Task: estimate the rMS-RPBEl result for Ti2NbIn (Fm-3m).
Answer: density of states within about 0.4 eV of the Fermi energy 0.932 states/eV per atom

Q: What does HSE06 hybrid DFT give for a (111) surface slab of Y$_{2}$Ni$_{6}$B (about 9 Å thick (on the ordered crystal's own axes))?
A: The calculated energy band gap is 0.0 eV.

Q: What does DFT-LDA give for the (10-10) facet of SrIn$_{5}$ (#191) (4.5 Å film) (remark: doubtful: it includes the strain energy of another functional's geometry)?
A: The E$_{surf}$ is 0.8 J m-2.

Q: What does PET-MAD-S 1.6 (machine-learned potential) give for Lu substituting for Y (15-fold site) in Y5AgZn2 (Fmmm) (1 in 20)?
A: The ΔE$_{sub}$ is 0.1 eV.

Q: What does SG4 give for the (10-10) facet of CaPtSn (#189) (19.1 Å film)?
A: The calculated energy band gap is 0.0 eV.

Q: What does WC give for the (110) surface of V5Pd (C2/m) (11.4 Å film)?
A: The E$_{vac}$ − E$_{F}$ is 3.3 eV.

Q: What does SOGGA give for Ta2W6NbMo (Amm2)?
A: The cell volume per atom is 16 Å³/atom.

Task: estimate the DSH result for the point defect $\mathrm{Si_{O}}$ (site 1 of 2) in trirutile-type MgTa$_{2}$O$_{6}$ (1 in 24).
Answer: calculated widest gap in the density of states around E$_{F}$ 2.805 eV and calculated HOMO-LUMO gap 2.191 eV
In experiments on undoped MgTa2O6 (P42/mnm), the band gap is 4.28 eV (absorption edge in optical transmission).

Q: What does DFT (PBEsol) give for the point defect $\mathrm{Ti_{Bi}}$ (site 2 of 2) in Ca$_{2}$Bi$_{2}$O$_{7}$ (#74) (1 in 8)?
A: The total spin moment m$_{s}$ of the cell is 1 μB and the largest local spin magnetic moment μ$_{spin}$ is 0.128 μB.

Task: estimate the HSE06 hybrid DFT result for Mg$_{3}$Te$_{2}$Se (#71).
Answer: reciprocal of the direction-averaged inverse hole effective mass 0.468 m₀, G$_{H}$ 36.13 GPa, VRH Young's modulus 88.76 GPa, MgSe–MgTe mixing energy (Fm-3m endmembers as reference) 23.35 meV per atom, VRH Poisson's ratio 0.228 and polycrystalline longitudinal elastic wave velocity v$_{l}$ 4.693 km/s

Task: estimate the vdW-DF2 result for Hf4SnS7Se3 (P3m1).
Answer: calculated widest gap in the density of states around E$_{F}$ 0.544 eV and calculated HOMO-LUMO gap 0.544 eV

Task: estimate the HSE06 hybrid DFT result for the (010) surface of Rh2CoCu2Al5 (Amm2) (8.3 Å film) (remark: doubtful: it includes the strain energy of another functional's geometry).
Answer: E$_{surf}$ 1.5 J m-2

Q: What does DFT-LDA give for the point defect $\mathrm{Cl_{Te}}$ (site 3 of 3) in monoclinic GaTe (1 in 18) (remark: doubtful: it includes the strain energy of another functional's geometry)?
A: The ΔE$_{sub}$ is 0.1 eV.

Task: estimate the r2SCAN meta-GGA result for the neutral point defect $\mathrm{Sc_{i}}$ in Sc$_{3}$Cu$_{6}$Ga$_{5}$ (#12) (28-atom cell).
Answer: largest atomic shift in the host crystal 0.660 angstrom

Q: What does HSE06 hybrid DFT give for the neutral point defect $\mathrm{H_{i}}$ in Ca$_{2}$MgCu$_{2}$ (#164) (30-atom cell, from the pure elements) (remark: doubtful: it includes the strain energy of another functional's geometry)?
A: The formation energy E$_{f}$ is -0.5 eV.

Task: estimate the SevenNet-0 (machine-learned potential) result for the (100) surface of HfPd4In3 (I4/mmm) (9.3 Å film).
Answer: E$_{surf}$ 0.8 J m-2

Task: estimate the HSE06 hybrid DFT result for a neutral Cu vacancy in Ni3CuAl4 (Im-3m) (32-atom cell).
Answer: density of states within about 0.4 eV of the Fermi energy 0.275 states/eV per atom

Q: What does r2SCAN meta-GGA give for LaRhGa$_{3}$ (#107)?
A: The density of states within about 0.4 eV of the Fermi energy is 0.539 states/eV per atom.

Q: What does r2SCAN meta-GGA give for the (11-20) surface of CoCu (R-3m) (3.7 Å film)?
A: The average nearest-neighbour interatomic distance is 2.355 angstrom, the film thickness t from the outermost nuclear positions is 2.442 angstrom and the minimum interatomic distance is 2.199 angstrom.

Task: estimate the DFT (PBEsol) result for Fe$_{2}$PtCo$_{4}$Ni$_{2}$ (#12).
Answer: cell volume per atom 11 Å³/atom

Q: What does LDA+SOC give for CaPtAuAl$_{2}$ (#42)?
A: The calculated energy band gap is 0.0 eV.

Q: What does r2SCAN meta-GGA give for Cl substituting for Te (site 3 of 6) in a sheet of SnSb3Te6 (1 in 12) (remark: doubtful)?
A: The E$_{vac}$ − E$_{F}$ is 4.9 eV.

Q: What does r2SCAN meta-GGA give for the (001) facet of VCr$_{2}$Pt$_{8}$ (#71) (5.8 Å film)?
A: The net spin moment is 0.7 μB per atom.

Q: What does DFT (PBEsol) give for the point defect $\mathrm{Nb_{Y}}$ in AlB2-type YB$_{2}$ (#191) (1 in 18)?
A: The density of states within about 0.4 eV of the Fermi energy is 0.331 states/eV per atom.